First-principles data

Compound, Symmetry, System, Functional, Remark, Result, observed
Pd2Se3, "Cmcm, No. 63", -, GW (G0W0@r²SCAN), -, calculated direct band gap 0.751 eV, -
MgV5Ru6, "Immm, No. 71", -, GGA-PBEsol, -, density of states within about 0.4 eV of the Fermi energy 1.108 states/eV per atom; Hill shear modulus 108.2 GPa; Young's modulus E in the Hill approximation 284.0 GPa; ν (Hill average) 0.312; longitudinal sound velocity vl (polycrystalline) 6.548 km s⁻¹; isotropic aggregate VS 3.419 km s⁻¹, -
Li3Ba2NbN4, "C2/c, No. 15", -, HSE, -, a-axis lattice constant 11.21 angstrom; lattice parameter b 5.643 angstrom; unit cell dimension c 11.02 angstrom; mass per unit volume 4.833 g/cc; average nearest-neighbor distance ⟨dNN⟩ 2.145 angstrom; β angle of the conventional unit cell 118.8 deg, "a = 11.296, b = 5.673, c = 11.347 Å (single crystal, 296 K, single-crystal X-ray diffraction, on the paper's own axes)"
Ti5ZnAl4, "P4/mmm, No. 123", "neutral Ti vacancy defect (site 1 of 3), 40-atom cell, from the pure elements", OFR2, doubtful: it includes the strain energy of another functional's geometry, defect formation enthalpy ΔHf 1.9 eV, -
VPd2NiGe2, "P-4m2, No. 115", "(001) surface plane, 19.9 Å film", HSE, -, net magnetization 0.5 μB/atom, -
ε1-Cu3Ge, -, "(001) surface plane, 13.5 Å film", HSE, doubtful: it includes the strain energy of another functional's geometry, γ_surf 1.0 J/m², -
In8AlGaP4Sb6, "C2, No. 5", -, MACE-MPA-0 (machine-learned potential), -, longitudinal sound velocity vl (polycrystalline) 3.965 km s⁻¹; isotropic aggregate VS 2.054 km s⁻¹; elastic Debye temperature θD 218.8 K, -
MgSc5Ir4, "P4/mmm, No. 123", "(110) surface plane, 8.9 Å film", HSE, doubtful: it includes the strain energy of another functional's geometry, γ_surf 1.8 J/m², -
SnGe2Si4, "Imm2, No. 44", "neutral Sn vacancy defect (next to 2 Ge and 2 Si), 28-atom cell, from the pure elements", r²SCAN, -, defect formation enthalpy ΔHf 2.8 eV, -
AuIn8, I4/mmm, "(100) surface, 4.9 Å film", r²SCAN, doubtful, density of states within about 0.2 eV of the Fermi energy 0.708 states/eV per atom, -
Mg3La4, Cmmm, "Al substituting for Mg, 1 in 12", mBEEF, -, density of states within about 0.4 eV of the Fermi energy 1.305 states/eV per atom, -
ZrGe, Pnma, "Ta substituting for Zr, 1 in 16", r²SCAN+SOC, "doubtful: the average over energy may be far from the value at the Fermi level itself, and can even change the other way", density of states within about 0.4 eV of the Fermi energy 0.305 states/eV per atom, -
hexagonal NbB2, -, "Ru incorporated on the Nb sublattice, 25% Ru", HSE, -, density of states within about 0.4 eV of the Fermi energy 0.235 states/eV per atom, -
Ta6FeGa2, "P-62m, No. 189", -, AM05, -, density of states within about 0.4 eV of the Fermi energy 0.632 states/eV per atom, -
Ca2GeO4, "Fddd, No. 70", "Ga incorporated on the Ge sublattice, 1 in 6", GGA-PBEsol, -, total magnetization of the cell 0.999 μ_B; maximum spin magnetic moment on a single atom 0.141 μ_B, -
NaSrVF6, "P312, No. 149", "neutral interstitial Na, 27-atom cell, from the pure elements", r²SCAN+D3(BJ), -, defect formation enthalpy ΔHf -1.2 eV, -